First-principles data

With HSE06, we obtain for TaCo4Au in F-43m (spins ferromagnetic) (remark: doubtful) a magnetization M of 1.05 μB per atom.
Calculations on tetragonal Sm4SbSe3 in I4/mmm, No. 139 (ε_biax = -2% in the (001) plane) with PBEsol yield a magnetization M of 2.87 μB per atom.
Calculations on rhombohedral V2WFe2 in R-3m, No. 166 with PBEsol yield a magnetization M of 0.55 μB per atom.
With AM05, we obtain for MnTiSb2 in P-3m1 a magnetization M of 0.97 μB per atom.
Calculations on tetragonal Fe6Co2PdNi in P4mm, No. 99 with HSE06 yield a magnetization M of 2.35 μB per atom.
With HSE06, we obtain for orthorhombic Cu2MnSnS4 in Aem2, No. 39 (at the lattice parameters of Cu2HgSnS4) a magnetization M of 0.62 μB per atom. In the lab, unstrained Cu2MnSnS4 (I-42m) shows a saturation moment per atom of 0.5875 μB (in a saturating field, 1.4 K, vibrating-sample magnetometry).
Calculations on hexagonal NpN in P63mc, No. 186 with PBEsol yield a magnetization M of 1.97 μB per atom. In experiments on NpN (NaCl type, Fm-3m), the saturation moment per atom is 0.7 μB (extrapolated to 0 K).
With SCAN, we obtain for alpha-TeVO4 (ε_biax = +1.5% in the (100) plane) a magnetization M of 0.17 μB per atom.
Calculations on Zn7CuO8 in P4/mmm with r2SCAN+rVV10 yield a magnetization M of 0.06 μB per atom.
Calculations on trigonal Co2NiAg3 in P3m1, No. 156 (ε_biax = +2% in the (0001) plane) with r2SCAN yield a magnetization M of 0.75 μB per atom.
Calculations on cubic UPt4Au in F-43m, No. 216 with WC yield a magnetization M of 0.22 μB per atom.
With LDA, we obtain for Ir3Co in Imm2 (spins parallel) a magnetization M of 0.46 μB per atom.
With SOGGA11-X, we obtain for CuF3 in C2/m a magnetization M of 0.50 μB per atom.
With PBEsol+SOC, we obtain for rhombohedral CrPt2Al4 in R-3m, No. 166 a magnetization M of 0.00 μB per atom.
With vdW-DF-cx, we obtain for VPt3 in Pm-3m (remark: doubtful) a magnetization M of 0.31 μB per atom. In the lab, VPt3 (Pm-3m) shows a saturation moment per atom of 0.0253 μB (Cu3Au type, atomically ordered).
With HSE06, we obtain for hexagonal CoNiPd2 in P-6m2, No. 187 a magnetization M of 0.90 μB per atom.
Calculations on tetragonal CoPt5Zn4 in P4/mmm, No. 123 (ε_biax = -0.5% in the (001) plane) with r2SCAN yield a magnetization M of 0.25 μB per atom.
With r2SCAN, we obtain for Co2Pt2Fe in Imm2 a magnetization M of 1.47 μB per atom.
Calculations on tetragonal UNi2Si2 in P4/nmm, No. 129 with AM05 (remark: not the ground state) yield a magnetization M of 0.30 μB per atom.
Calculations on orthorhombic ordered MnAl0.5Ga0.5Ge in Imma, No. 74 (FM state) with MVS yield a magnetization M of 0.94 μB per atom.
Calculations on monoclinic Au3Ni4 in C2/m, No. 12 (at the lattice parameters of Rh3Ni4) with r2SCAN yield a magnetization M of 0.29 μB per atom.
With PBEsol+SOC, we obtain for tetragonal CaMnAl6 in P4/mmm, No. 123 a magnetization M of 0.30 μB per atom.
Calculations on monoclinic CoCrRhSe4 in Cm, No. 8 (120° spiral magnetic order) with HSE06 yield a magnetization M of 0.00 μB per atom.
With HSE06, we obtain for tetragonal Ag2CoSnS4 in I-4, No. 82 (ε_biax = +1% in the (001) plane) a magnetization M of 0.00 μB per atom.